Task: estimate the PBEsol result for SrGaTaS5 (C2/c).
Answer: lowest Γ-point phonon frequency excluding acoustic modes (imaginary reported as negative) -122.5 cm^-1

Q: What does PET-OMat-S (machine-learned potential) give for CaPt4In2Sn (R-3m) (remark: doubtful: it relaxed to a cell whose proportions differ from the given one's by over 8%)?
A: The lowest Γ-point phonon frequency excluding acoustic modes (imaginary reported as negative) is 31.07 cm^-1.

Task: estimate the PBEsol result for α-LiIO3 (+2% strain along the [0001] axis, no transverse cell relaxation).
Answer: lowest Γ-point phonon frequency excluding acoustic modes (imaginary reported as negative) 104.0 cm^-1, orientationally averaged electronic relative permittivity εr,∞ 3.976, mean long-wavelength refractive index 1.994 and birefringence (ne − no) -0.128
When unstrained LiIO3 (P63) is measured, the electronic permittivity is 3.61 (in the basal plane, measured optical dielectric tensor) and the refractive index is 1.86 (single crystal). When unstrained LiIO3 (α, P63) is measured, the size of the birefringence is 0.1406 (single crystal, at 1060 nm).

Q: What does rVV10 give for C6H21AlN3P (Cc)?
A: The lowest Γ-point phonon frequency excluding acoustic modes (imaginary reported as negative) is 18.68 cm^-1.

Q: What does SevenNet-l3i5 (machine-learned potential) give for SrMgPt4Sn2 (R-3m)?
A: The lowest Γ-point phonon frequency excluding acoustic modes (imaginary reported as negative) is 38.79 cm^-1.

Q: What does r²SCAN give for LaMnSiN (P4/nmm) (remark: doubtful)?
A: The lowest Γ-point phonon frequency excluding acoustic modes (imaginary reported as negative) is 104.8 cm^-1.

Task: estimate the PET-OMat-S (machine-learned potential) result for W3Se4 (P6_3/m).
Answer: lowest Γ-point phonon frequency excluding acoustic modes (imaginary reported as negative) 53.49 cm^-1

Task: estimate the SevenNet-0 (machine-learned potential) result for SrZnYTaO6 (F-43m).
Answer: lowest Γ-point phonon frequency excluding acoustic modes (imaginary reported as negative) -280.5 cm^-1

Q: What does PET-OMat-S (machine-learned potential) give for Cs4RbKP2 (P-62m)?
A: The lowest Γ-point phonon frequency excluding acoustic modes (imaginary reported as negative) is 21.76 cm^-1.

Q: What does PET-OMat-S (machine-learned potential) give for Hf2TaSi2 (P4/mbm)?
A: The lowest Γ-point phonon frequency excluding acoustic modes (imaginary reported as negative) is 89.57 cm^-1.

Task: estimate the PET-MAD-S 1.6 (machine-learned potential) result for In4GaAlSb6 (Cm).
Answer: lowest Γ-point phonon frequency excluding acoustic modes (imaginary reported as negative) 38.85 cm^-1

Q: What does HSE06 give for SrRh2O6 (P-31m) (remark: doubtful)?
A: The lowest Γ-point phonon frequency excluding acoustic modes (imaginary reported as negative) is -2154 cm^-1.

Task: estimate the PET-OMat-S (machine-learned potential) result for La3Cu (Cmcm).
Answer: lowest Γ-point phonon frequency excluding acoustic modes (imaginary reported as negative) 33.00 cm^-1

Task: estimate the MACE-MPA-0 (machine-learned potential) result for InAl4P4As (I-4).
Answer: lowest Γ-point phonon frequency excluding acoustic modes (imaginary reported as negative) 104.4 cm^-1

Q: What does PBEsol give for Pt3Pd2Cu (P-3m1)?
A: The lowest Γ-point phonon frequency excluding acoustic modes (imaginary reported as negative) is 38.82 cm^-1, the reflectivity at 589 nm is 72.91 %, the n(589 nm) is 1.963, the extinction coefficient at 589 nm is 4.496, the n(193 nm) is 1.372 and the extinction coefficient at 193 nm is 1.444.

Q: What does MACE-MPA-0 (machine-learned potential) give for Ru4Pd4Ni (I4/mmm)?
A: The lowest Γ-point phonon frequency excluding acoustic modes (imaginary reported as negative) is 94.36 cm^-1.

Task: estimate the MACE-MPA-0 (machine-learned potential) result for ZrAg2Ga (Fm-3m).
Answer: lowest Γ-point phonon frequency excluding acoustic modes (imaginary reported as negative) 109.9 cm^-1

Task: estimate the PBEsol result for MgZnO2 (C2/m).
Answer: lowest Γ-point phonon frequency excluding acoustic modes (imaginary reported as negative) 121.7 cm^-1, orientationally averaged electronic relative permittivity εr,∞ 4.120 and mean long-wavelength refractive index 2.030

Task: estimate the PBEsol result for Fe7Ni (I4/mmm).
Answer: lowest Γ-point phonon frequency excluding acoustic modes (imaginary reported as negative) 188.3 cm^-1

Task: estimate the vdW-DF2 result for ZnIr2Ge (Fm-3m).
Answer: lowest Γ-point phonon frequency excluding acoustic modes (imaginary reported as negative) 112.6 cm^-1

Task: estimate the SevenNet-0 (machine-learned potential) result for Co2AgCu2 (R-3m).
Answer: lowest Γ-point phonon frequency excluding acoustic modes (imaginary reported as negative) 45.13 cm^-1

Task: estimate the MACE-MPA-0 (machine-learned potential) result for SrTaB4 (P6/mmm).
Answer: lowest Γ-point phonon frequency excluding acoustic modes (imaginary reported as negative) 114.1 cm^-1

Task: estimate the SevenNet-0 (machine-learned potential) result for Cr4WC4N (R-3m).
Answer: lowest Γ-point phonon frequency excluding acoustic modes (imaginary reported as negative) -234.8 cm^-1

Q: What does PET-OMat-S (machine-learned potential) give for Au3NbS3Se (R3m)?
A: The lowest Γ-point phonon frequency excluding acoustic modes (imaginary reported as negative) is 20.02 cm^-1.

Task: estimate the LDA result for Sr2SnI6 (R-3m).
Answer: lowest Γ-point phonon frequency excluding acoustic modes (imaginary reported as negative) 17.42 cm^-1

Task: estimate the MACE-MPA-0 (machine-learned potential) result for MgNb5O12 (C2).
Answer: lowest Γ-point phonon frequency excluding acoustic modes (imaginary reported as negative) -140.7 cm^-1

Q: What does PET-OMat-S (machine-learned potential) give for Mn2CrGaO6 (R3)?
A: The lowest Γ-point phonon frequency excluding acoustic modes (imaginary reported as negative) is 153.0 cm^-1.

Q: What does SG4 give for K3AuS2 (R32)?
A: The lowest Γ-point phonon frequency excluding acoustic modes (imaginary reported as negative) is -26.37 cm^-1, the orientationally averaged electronic relative permittivity εr,∞ is 2.998 and the mean long-wavelength refractive index is 1.732.

Q: What does PET-OMat-S (machine-learned potential) give for La2Ni4AlSi3 (P-4m2)?
A: The lowest Γ-point phonon frequency excluding acoustic modes (imaginary reported as negative) is 90.10 cm^-1.

Task: estimate the HSE06 result for Nb5Au3 (P4/mmm).
Answer: lowest Γ-point phonon frequency excluding acoustic modes (imaginary reported as negative) 39.96 cm^-1

Q: What does r²SCAN give for AlGa (R-3m) (-1% biaxial strain in the (0001) plane) (remark: doubtful: the k-mesh, or the interpolation on it, may be too coarse)?
A: The lowest Γ-point phonon frequency excluding acoustic modes (imaginary reported as negative) is 100.9 cm^-1.

Q: What does HSE06 give for HfRhAgSn (F-43m)?
A: The lowest Γ-point phonon frequency excluding acoustic modes (imaginary reported as negative) is 99.68 cm^-1.